Computed values

Ga4InP5 in R3m, no. 160, at 1 GPa by DFT (PBEsol) -> a 3.889 angstrom, c 47.83 angstrom, volumetric mass density 4.362 g/cc, avg. NN distance r_NN 2.359 angstrom, shortest P–neighbor distance in the first coordination shell 2.334 angstrom, distance from P to its farthest first-shell neighbor 2.525 angstrom
MnPS3 in C2/m, no. 12 by rev-vdW-DF2 -> volumetric mass density 3.253 g/cc, avg. NN distance r_NN 2.138 angstrom, a 6.633 angstrom, b lattice parameter 9.584 angstrom, c 6.212 angstrom, angle between the a and c axes of the conventional cell 109.7 ° [observed: a = 6.05, b = 10.52, c = 6.8 Å (monoclinic layered, powder, 300 K, diffraction, on the paper's own axes)]